Calculated properties

LiLu2RuO6 (P21/c) by DFT (r2SCAN) => enthalpy of formation -2.70 eV per atom
SiS2 (Ibam), at 6 GPa by SCAN+rVV10 => average volume per atom 19.7 Å^3/atom [measured: SiS2 (I-42d) at ambient pressure: volume 21.34 Å³/atom (diffraction)]
Hf2Ti3Mn (R-3m) by DFT-PBEsol => C33 216.7 GPa, C44 34.08 GPa, VRH Poisson's ratio 0.349, longitudinal wave speed c_L in a polycrystal 4.582 km/s, polycrystalline transverse sound velocity 2.205 km/s, Debye characteristic temperature from elastic data 288.1 K
InSiTe3 (C2/m) by DSH => calculated bandgap 1.26 eV
Mg3V2O8 (Cmce), (001) in-plane biaxial strain of -0.5% by DFT (r2SCAN) => lowest optical-branch frequency at the BZ center (negative for an imaginary mode) 143.6 cm-1, mean high-frequency relative permittivity 3.566, n_avg (long-wavelength limit, mean over directions) 1.888
Al2AsPSe6Te2 (P1) by hybrid DFT (HSE06) => calculated bandgap 1.08 eV
LiIrAs2O6 (R3) by r²SCAN+rVV10 (remark: doubtful) => m_h* (harmonic average over directions) 2.719 m_e
BaNiF6 (R-3m) by hybrid DFT (HSE06) => calculated minimum vertical band gap 4.211 eV